DFT results

1. 1T-zirconium disulfide: HSE06+D3 (remark: without LO-TO splitting) highest-frequency Γ mode without LO–TO splitting 346 cm-1; vs lab value: highest zone-centre phonon 335 cm⁻¹ (Raman at room temperature)